When Y4AgGa (space group P4/mmm) is calculated with HSE (remark: doubtful: it includes the strain energy of another functional's geometry), the formation energy is -0.32 eV/atom.

When 4H-SiC (applied [0001]–[1-100] shear of +3%) is calculated with LDA (remark: without LO-TO splitting), the highest zone-center phonon frequency is 918 cm-1. When unstrained SiC (3C (zinc blende), F-43m) is measured, the highest zone-centre phonon is 797.5 cm⁻¹ (292 K, FTIR reflectance).

We ran GGA-PBEsol on HfW2C2 (space group Immm) and found that its bulk modulus is 234 GPa.

We ran MS-PBEl on SrCuPF (space group P4/nmm) and found that its volume is 17.5 Å³/atom.

When fluorite ZrO2 is calculated with HSE, the computed band gap is 4.98 eV. When it is measured, the band gap is 5.8 eV (cubic fluorite, indirect).

We ran r²SCAN on InAl5As3P3 (space group P3m1) ((0001) in-plane biaxial strain of -3%) and found that its lowest optical phonon at the zone centre (negative if imaginary) is 38.41 cm⁻¹.

When Hf4RuCo (space group I422) is calculated with HSE03, the volume is 18.9 Å³/atom.

When Ga3AlP2Bi2 (space group Amm2) is calculated with r²SCAN (remark: without LO-TO splitting), the highest zone-center phonon frequency is 386 cm-1.

When rhombohedral graphite (C) ((0001) in-plane biaxial strain of -2.4%) is calculated with r2SCAN+rVV10, the energy relative to the unstrained cell is 43.45 meV/atom and the mean in-plane stress, positive in tension is -35.01 GPa.

When Mg2NiAu4 (space group I4/mmm) is calculated with TM, the volume is 17.0 Å³/atom.

We ran HSEsol on Li2PdSb (space group F-43m) and found that its density of states within about 0.2 eV of the Fermi level is 0.260 states/eV per atom and its mean Fermi velocity is 9.618 10⁵ m/s.

When TaNb3Ni2 (space group Amm2) is calculated with GGA-PBEsol, the longitudinal speed of sound in a polycrystal is 5.263 km/s, the transverse speed of sound in a polycrystal is 2.520 km/s and the elastic Debye temperature is 341.4 K.

When AgSbS3 (space group Cmcm) is calculated with MACE-MPA-0 (machine-learned potential), the highest zone-centre vibration of the computed cell is 433.1 cm⁻¹.

When rutile VO2 (space group P42/mnm) is calculated with optB86b-vdW+U (remark: doubtful: the run may have ended in a false, metastable or unconverged electronic or spin state), the largest spin moment on one atom is 1.177 μB.

We ran r²SCAN on In2Al2PSb3 (space group P-4m2) and found that its formation energy is -0.26 eV/atom.

We ran GGA-PBEsol on Rb2BaPtO4 (space group I-4m2) and found that its bulk modulus is 58 GPa.

We ran HSEsol on NaSrCdBi (space group F-43m) (remark: doubtful: the gap is so narrow that the bands may be crossed or inverted) and found that its computed band gap is 0.12 eV.

We ran r²SCAN on Ta8Co2SiGe (space group P422) and found that its density is 14.53 g/cm³, its mean distance to the nearest neighbour is 2.571 Å, its lattice constant a is 6.174 Å, its lattice constant c is 4.993 Å, its mean distance from Si to its 10 nearest neighbours is 2.586 Å and its mean distance from Ge to its 10 nearest neighbours is 2.629 Å.

When BeCdGeS3O (space group P1) is calculated with HSE, the formation energy is -0.96 eV/atom.

When In3BP3Sb (space group P3m1) (on the lattice of Ga3BP3Sb) is calculated with PET-OMAD-S (machine-learned potential) (remark: without LO-TO splitting), the highest zone-center phonon frequency is 597 cm-1.

We ran GGA-PBEsol on CsRb2AuC4N4 (space group Cc) (remark: doubtful: the cell isn't fully relaxed) and found that its formation energy is -0.14 eV/atom.

We ran r2SCAN+D3(BJ) on Bi2S2Se (space group R-3m) (uniaxial strain ∥ [1-100]: +0.8%) and found that its computed band gap is 1.07 eV.

We ran r²SCAN on Sc3NiCu2 (space group Cmmm) (remark: without LO-TO splitting) and found that its highest zone-center phonon frequency is 243 cm-1.

We ran r²SCAN on SnGe7Si4 (space group P3m1) (remark: without LO-TO splitting) and found that its highest zone-center phonon frequency is 393 cm-1.

When CuGeSbTe (space group R3m) is calculated with r²SCAN, the density of states within about 0.2 eV of the Fermi level is 0.178 states/eV per atom and the mean Fermi velocity is 5.013 10⁵ m/s.

We ran r²SCAN on Hg2SnSiP4 (space group I-4) and found that its lowest optical phonon at the zone centre (negative if imaginary) is 39.48 cm⁻¹.

When Ti6O (space group P-31m) ((11-20)-plane biaxial strain: +2%, cell clamped out of plane) is calculated with r²SCAN, the density of states within about 0.2 eV of the Fermi level is 0.754 states/eV per atom, the energy relative to the unstrained cell is 12.24 meV/atom and the mean in-plane stress, positive in tension is 6.052 GPa.

When Cd5HgZn2Te8 (space group P3m1) is calculated with PET-OMAD-S (machine-learned potential), the elastic constant C44 is 12.70 GPa, the Poisson's ratio (Hill average) is 0.340, the longitudinal speed of sound in a polycrystal is 3.184 km/s, the transverse speed of sound in a polycrystal is 1.567 km/s and the elastic Debye temperature is 163.8 K.

We ran MACE-MPA-0 (machine-learned potential) on L12 Fe3Pt ((111) in-plane biaxial strain of +1.5%) and found that its lowest optical phonon at the zone centre (negative if imaginary) is 121.3 cm⁻¹.

When NbWTa2Si4 (space group Pmm2) is calculated with LDA, the density of states within about 0.2 eV of the Fermi level is 0.483 states/eV per atom.

We ran GGA-PBEsol on YInSSe (space group R3m) (remark: without LO-TO splitting) and found that its highest zone-center phonon frequency is 237 cm-1.

We ran GGA-PBEsol on Nb3FeRh2 (space group P4/mmm) (remark: without LO-TO splitting) and found that its highest zone-center phonon frequency is 223 cm-1.